Q: What does MS2 give for cubic potassium zinc fluoride?
A: The bulk elastic modulus is 82 GPa.
When it is measured, the bulk modulus is 79.97 GPa (cubic perovskite, 295 K, adiabatic, from single-crystal elastic constants, ultrasonic pulse).

Q: What does r2SCAN0, Reuss's bound, as under hydrostatic pressure give for reedmergnerite (NaSi<sub>3</sub>BO<sub>8</sub>)?
A: The bulk elastic modulus is 72 GPa.
In experiments on it, the bulk modulus is 68.7 GPa (triclinic feldspar, B ordered in T1o, high-pressure powder X-ray diffraction).

Task: estimate the PBEsol, Reuss's bound at 300 K, on the crystal relaxed again in that result for gallium nitride.
Answer: bulk elastic modulus 183 GPa
When it is measured, the bulk modulus is 187 GPa (wurtzite, high-pressure X-ray diffraction).

Task: estimate the PBE result for CaZn2 [Imma].
Answer: bulk elastic modulus 44 GPa